* In₃ScAl₂N₆ (space group P31m): PET-OMat-S (machine-learned potential) (remark: without LO-TO splitting) top zone-centre optical mode 670 cm-1
* ScBi₂FeO₆ (space group R3): PET-OMat-S (machine-learned potential) (remark: without LO-TO splitting) top zone-centre optical mode 632 cm-1
* wurtzite boron nitride, -1.2% axial strain in the [11̄00] direction: PBE (remark: without LO-TO splitting) top zone-centre optical mode 1117 cm-1; vs lab value: unstrained BN (hexagonal layered (h-BN), P63/mmc): highest zone-centre phonon 1365 cm⁻¹ (powder, Raman spectroscopy)
* Hg₄SeTe₃ (space group P3m1): SevenNet-l3i5 (machine-learned potential) (remark: without LO-TO splitting) top zone-centre optical mode 147 cm-1
* NaCl-type hafnium monocarbide: PET-OMAD-S (machine-learned potential) (remark: without LO-TO splitting) top zone-centre optical mode 399 cm-1
* wurtzite gallium antimonide: PBE+D3 (remark: doubtful: the pseudopotential, basis or grid may have caused an error; without LO-TO splitting) top zone-centre optical mode 231 cm-1; vs lab value: GaSb (zinc blende, F-43m): highest zone-centre phonon 225.6 cm⁻¹ (Raman scattering)
* Ge3Si (space group P-4m2), -1.5% uniaxial strain along [100]: Tersoff (force field) (remark: without LO-TO splitting) top zone-centre optical mode 436 cm-1
* Al₄AsN₃ (space group P4̄3m): LDA (remark: without LO-TO splitting) top zone-centre optical mode 586 cm-1
* GeSi3O8 (space group C2): rigid-ion Morse (force field) (remark: without LO-TO splitting) top zone-centre optical mode 1083 cm-1
* chalcopyrite BeSnAs₂: r2SCAN (remark: without LO-TO splitting) top zone-centre optical mode 517 cm-1
* Ti₂SeTe₃ (space group P3m1): rev-vdW-DF2 (remark: without LO-TO splitting) top zone-centre optical mode 278 cm-1
* Ga₃Al₃P₄As₂ (space group Pmm2): GFN1-xTB (tight binding) (remark: without LO-TO splitting) top zone-centre optical mode 402 cm-1
* zinc-blende ZnSe (space group F4̄3m): PBE+D3(BJ) (remark: without LO-TO splitting) top zone-centre optical mode 209 cm-1; vs lab value: highest zone-centre phonon 205 cm⁻¹ (zinc blende, powder, 300 K, Raman scattering)
* Pb₂CGe (space group P4̄m2): PET-OMAD-S (machine-learned potential) (remark: without LO-TO splitting) top zone-centre optical mode 420 cm-1
* Heusler MnPd₂Al (space group Fm3̄m): PBEsol (remark: without LO-TO splitting) top zone-centre optical mode 265 cm-1
* Sr₂BiTaO₆ (space group Pmm2), fixed Ba₂BiTaO₆ cell: PBEsol (remark: without LO-TO splitting) top zone-centre optical mode 777 cm-1
* Li2PtCd (space group F-43m): r2SCAN (remark: without LO-TO splitting) top zone-centre optical mode 361 cm-1
* CdPSe₃, free-standing 2D crystal, +4% equibiaxial in-plane strain: PET-MAD-S 1.6+D3(BJ) (machine-learned potential) (remark: without LO-TO splitting) top zone-centre optical mode 462 cm-1
* LaScO3 (space group P3m1): MACE-MPA-0 (machine-learned potential) (remark: without LO-TO splitting) top zone-centre optical mode 560 cm-1
* PbGa₂Te₄, free-standing 2D crystal: PET-MAD-S 1.6 (machine-learned potential) (remark: without LO-TO splitting) top zone-centre optical mode 181 cm-1
* Ti₂Nb₃CN₄ (space group Immm): PET-OMAD-S (machine-learned potential) (remark: without LO-TO splitting) top zone-centre optical mode 669 cm-1
* 1T-titanium diselenide (space group P3̄m1), -0.75% equibiaxial strain in (0001): LDA (remark: without LO-TO splitting) top zone-centre optical mode 320 cm-1
* GaAl₂B₂As₅ (space group Imm2): PBEsol (remark: without LO-TO splitting) top zone-centre optical mode 604 cm-1
* ZrSiO4 (space group F-43m), on the lattice of TiSiO4: PBEsol (remark: doubtful; without LO-TO splitting) top zone-centre optical mode 1227 cm-1; vs lab value: unstrained ZrSiO4 (zircon, tetragonal, I41/amd): highest zone-centre phonon 1008 cm⁻¹ (Raman spectroscopy)